DFT results

ZnTa3 (Pmm2, no. 25) | vdW-DF-cx | electronic DOS in a window of about ±0.2 eV centered on the Fermi energy 0.898 states/eV per atom | mean magnitude of the group velocity on the Fermi surface 3.008 10⁵ m/s
AgCoRhNb (Pmmm, no. 47), ε_biax = +2% in the (001) plane | revTPSS | electronic DOS in a window of about ±0.2 eV centered on the Fermi energy 0.272 states/eV per atom | mean magnitude of the group velocity on the Fermi surface 3.671 10⁵ m/s
SnAuCuPd (Pmm2, no. 25), ε_biax = -1.2% in the (100) plane | r2SCAN+rVV10 | electronic DOS in a window of about ±0.2 eV centered on the Fermi energy 0.336 states/eV per atom
Ru2TaTiSi4 (P2/m, no. 10) | PBE | electronic DOS in a window of about ±0.2 eV centered on the Fermi energy 0.522 states/eV per atom
ZrHfSiGe (Pm, no. 6) | LAK | electronic DOS in a window of about ±0.2 eV centered on the Fermi energy 0.286 states/eV per atom
ordered Zr0.5Ti0.5Sn (Pmn2_1, no. 31) | r2SCAN | electronic DOS in a window of about ±0.2 eV centered on the Fermi energy 0.371 states/eV per atom
FePt (R-3m, no. 166) | PBEsol | electronic DOS in a window of about ±0.2 eV centered on the Fermi energy 0.821 states/eV per atom | mean magnitude of the group velocity on the Fermi surface 4.235 10⁵ m/s | spin polarisation in the vicinity of the Fermi level -53.79 % | largest on-site spin moment 2.933 μ_B; vs measured: FePt (P4/mmm): ordered moment = 2.8 μB (for Fe)
Ge2SeCTe5 (P3m1) | rev-vdW-DF2 (remark: doubtful) | electronic DOS in a window of about ±0.2 eV centered on the Fermi energy 0.234 states/eV per atom
PbGe9 (Cm) | r2SCAN | electronic DOS in a window of about ±0.2 eV centered on the Fermi energy 0.049 states/eV per atom
ordered Zr0.5Hf0.5N (P4/mmm, no. 123) | PBEsol | electronic DOS in a window of about ±0.2 eV centered on the Fermi energy 0.305 states/eV per atom | mean magnitude of the group velocity on the Fermi surface 10.18 10⁵ m/s
VNbO4 (Cmmm) | PBE | electronic DOS in a window of about ±0.2 eV centered on the Fermi energy 0.514 states/eV per atom | spin polarisation in the vicinity of the Fermi level 82.00 % | largest on-site spin moment 1.795 μ_B
NbWS4, sheet, on the lattice of NbWSe4 | PBE | electronic DOS in a window of about ±0.2 eV centered on the Fermi energy 0.382 states/eV per atom
Fe (Im-3m, no. 229), (001) plane strained biaxially by +1.6%, remaining dimensions unchanged | r2SCAN | electronic DOS in a window of about ±0.2 eV centered on the Fermi energy 0.737 states/eV per atom | mean magnitude of the group velocity on the Fermi surface 4.311 10⁵ m/s | spin polarisation in the vicinity of the Fermi level -49.56 % | largest on-site spin moment 2.569 μ_B; vs measured: unstrained Fe (Im-3m): ordered moment = 2.2 μB (for Fe, neutron scattering)
Mg2Co3Cu3C2 (P-4m2), at 5 GPa | r2SCAN | electronic DOS in a window of about ±0.2 eV centered on the Fermi energy 0.529 states/eV per atom
PtCo2Si6 (Immm) | PBEsol | electronic DOS in a window of about ±0.2 eV centered on the Fermi energy 0.300 states/eV per atom
AuLaSb2 (P4/nmm, no. 129) | r2SCAN | electronic DOS in a window of about ±0.2 eV centered on the Fermi energy 0.280 states/eV per atom